Within Meep, on r²SCAN, D022 vanadium trialuminide in I4/mmm is found to have an image contrast of the mask's dense lines of 90.6 % and a mask's best-focus shift between two pitches of 13.0 nm.
cadmium polonide in F-43m was studied in HSE06 with spin-orbit coupling, where its E_g (HSE06+SOC) equals 0.00 eV and its E_inv (HSE06, negative for inverted bands) equals -0.71 eV.
CaAcZn2 in Fm-3m was studied in GGA-PBEsol, where its heat of formation equals -0.24 eV/atom.
Within r²SCAN, the (0001) Cs5Bi2 surface in R-3m is found to have a surface formation energy of 0.14 J m⁻².
Within HSE06 with spin-orbit coupling, Nb3Bi in Pm-3n is found to have a HSE06 separation of the Weyl nodes closest to the Fermi level of 0.00 Å⁻¹ and a base-10 logarithm of the electron carrier concentration per cubic centimeter at 300 K, calculated with the HSE06 hybrid functional of 20.7.
Within r²SCAN+rVV10, Cu2B2Se3S in C2 is found to have a V/N of 16.0 Å^3/atom.
Ni3InSnSe2 in R-3m (wavelength: 633, thickness: 10) was studied in GGA-PBEsol, where its lowest principal plasma energy equals 2.70 eV, its principal plasma energy ratio ħω_p,mid/ħω_p,max equals 1, its optical reflectivity at a wavelength of 633 nm equals 51 %, its localised surface plasmon Q factor (−ε_1/ε_2) for 633 nm light equals 0.00, its color coordinate L* equals 76 and its a* equals -1.
Within Boltzmann equation in r²SCAN, Zr3SnO8 in P-43m is found to have a fraction of the phonon thermal conductivity carried by interband tunneling at 300 K (r2SCAN BTE) of 16.07 %, a ratio of maximum to minimum directional lattice thermal conductivity at 300 K from the Boltzmann transport equation with the r2SCAN functional of 1.00, a lattice thermal conductivity along the least conductive direction at 300 K (BTE, r2SCAN) of 4.17 W/m-K, a mean relative spectral width of the phonon modes at 300 K from Boltzmann transport theory at the r²SCAN level of 3.52 % and an average lattice thermal conductivity at 300 K (r2SCAN) of 4.17 W/m-K.
Ba3Hf2O7 in I4/mmm was studied in Boltzmann equation in r²SCAN, where its fraction of the phonon thermal conductivity carried by interband tunneling at 300 K (r2SCAN BTE) equals 9.00 %, its ratio of maximum to minimum directional lattice thermal conductivity at 300 K from the Boltzmann transport equation with the r2SCAN functional equals 1.91, its lattice thermal conductivity along the least conductive direction at 300 K (BTE, r2SCAN) equals 2.67 W/m-K, its mean relative spectral width of the phonon modes at 300 K from Boltzmann transport theory at the r²SCAN level equals 2.80 % and its average lattice thermal conductivity at 300 K (r2SCAN) equals 4.29 W/m-K.
Within linear response in r²SCAN, Zr6PdZn in I4/mmm is found to have an electron-phonon coupling parameter λ_el-ph of 0.55.
Within r²SCAN, NdCuAl3 in I4mm is found to have a heat of formation of -0.52 eV/atom.
Within HSE06, scandium orthoaluminate in R3c is found to have a theoretical direct gap E_g^dir of 6.80 eV.
Sc2SnTe4 in C2/m was studied in r²SCAN+rVV10, where its heat of formation equals -1.07 eV/atom.
Within r²SCAN, the (10-10) surface of Fe6Ge2B in P-62m is found to have a surface formation energy of 1.62 J m⁻².
PbTaF7 in P2_1/m was studied in r²SCAN0, where its static dielectric constant κ equals 19.0.
calcite-type gallium orthoborate in R-3c was studied in r²SCAN, where its net magnetic moment μ equals 0.00 μB per atom.
Pt5HgP in P4/mmm (wavelength: 633, thickness: 10) was studied in GGA-PBEsol, where its b* color value (+ yellow, − blue) equals 7, its C* value in CIELAB colour space equals 7, its α_sol (flat surface) equals 37 %, its daylight transmittance at a film thickness of 10 nm equals 18 %, its spectral width of the hyperbolic region equals 0.00 eV and its 633 nm reflectivity contrast between light polarizations equals 7 points.
Within r²SCAN, spinel Lu2MnS4 is found to have a bulk modulus of 71 GPa.
SrNiAs2 in Cmcm was studied in G0W0@r²SCAN, where its inelastic lifetime τ of 2 eV electrons in the G0W0 approximation equals 7.2 fs, its G0W0 electron inelastic mean free path at 2 eV equals 4.0 nm, its G0W0 electron inelastic mean free path at 5 eV equals 1.8 nm, its G0W0 hole lifetime at 2 eV equals 4.7 fs and its hole IMFP at 2 eV (G0W0) equals 0.6 nm.
Within r²SCAN, BaO3 in Aea2 is found to have a density of 4.59 g/cm3, an energy above the lowest-energy combination of other phases of 103 meV atom⁻¹ and a cohesive energy of the solid of 4.11 eV/atom.
Within r²SCAN, the (102) surface of SrMnSb2 in P4/nmm is found to have an E_vac − E_VBM of 3.74 eV.
SrLaFeO4 in I4mm was studied in HSE06 with independent particles, where its V_d (HSE06 bands) equals 25.4, its ion-clamped IPA dielectric constant computed on HSE06 bands equals 4.21 and its HSE06 absorption coefficient at 193 nm equals 48.17 per μm.
KMn4Se8 in R-3m was studied in Boltzmann equation in r²SCAN (remark: without scattering by electrons or spins; metallic, and in good metals electrons carry most of the heat; the lattice part leaves out scattering by electrons, so may be too high), where its ratio of maximum to minimum directional lattice thermal conductivity at 300 K from the Boltzmann transport equation with the r2SCAN functional equals 12.57, its lattice thermal conductivity along the least conductive direction at 300 K (BTE, r2SCAN) equals 0.22 W/m-K and its orientation-averaged phonon thermal conductivity at 300 K from r²SCAN Boltzmann transport calculations equals 1.88 W/m-K.
When LaMg2 (Fd-3m) is measured, the volume is 28.14 Å³/atom (diffraction). Within r²SCAN, cubic Laves phase LaMg2 is found to have a V/N of 28.3 Å^3/atom.
Within Boltzmann equation in the hybrid HSE06, calcium magnesium nitride in P-3m1 is found to have a relative weight of the Wigner coherence term in κ_lat at 300 K (BTE with the HSE06 hybrid functional) of 2.07 %, a ratio of κ_L along the most conductive direction to that along the least conductive at 300 K (Boltzmann transport, HSE06) of 1.25, a κ_L along the lowest-κ_L direction (HSE06, 300 K) of 13.3 W/m-K, an avg. phonon linewidth/frequency (300 K, BTE, HSE06) of 1.57 % and a direction-averaged lattice thermal conductivity κ_lat at 300 K from the HSE06 phonon BTE of 15.51 W/m-K.
Within r²SCAN+rVV10, the (01-15) Sm2Ga2Te surface in R-3m is found to have a vacuum work function of 3.70 eV.
Within GGA-PBEsol, the (310) OsAl surface in Pm-3m is found to have a surface formation energy of 2.91 J m⁻².
CaCuSF in P4/nmm was studied in r²SCAN+rVV10, where its theoretical band-gap energy equals 2.13 eV.
Experimentally, Sb2S3 (Pnma) has a band gap of 1.7 eV (antimonite). Within G0W0@r²SCAN, Sb2S3 in Pnma is found to have an onset energy of fast electron-initiated impact ionization (G0W0) of 4.6 eV, a theoretical G0W0 quasiparticle gap used in the ionisation rate calculation of 1.74 eV, a hole energy at the onset of rapid impact ionization from G₀W₀ of 3.9 eV and a one-shot GW lifetime of electrons 15 eV above the bottom of the conduction band of 0.48 fs.
In the lab, ZnGa2O4 (Fd-3m) shows a thermal conductivity of 22.13 W/(m K) (spinel, single crystal, 298 K). spinel zinc gallium oxide in Fd-3m (temperature: 300) was studied in HSE06, where its largest eigenvalue of the κ_l tensor at 300 K (HSE06 + BTE) equals 23.43 W/m-K, its mean phonon thermal conductivity κ_ph at 300 K for isotopically pure material (Boltzmann transport, HSE06) equals 23.80 W/m-K, its four-phonon scattering rate normalized to the total rate for heat-carrying phonons at 300 K (BTE at the HSE06 level) equals 3.8 %, its phonon mean free path at which the normalized cumulative κ_L reaches 0.5 (BTE with HSE06, T = 300 K) equals 181.8 nm, its lattice thermal conductivity along the a axis at 300 K from the Boltzmann transport equation with HSE06 equals 23.43 W/m-K and its lattice thermal conductivity κ_b at 300 K from HSE06 BTE calculations equals 23.43 W/m-K.
Within r²SCAN, SrZr4(AsO4)6 in R-3 is found to have a r2SCAN phonon thermal conductivity κ_ph in the direction of best heat conduction at 300 K of 0.946 W/m-K.
Ag2Cu2TiS4 in I-42m (carriers: both) was studied in PBEsol, with the gap widened to HSE06's, where its electronic dielectric constant with a scissor shift to the HSE06 band gap equals 7.4 and its static dielectric constant ε_0 with a scissor correction to the HSE06 gap equals 13.7.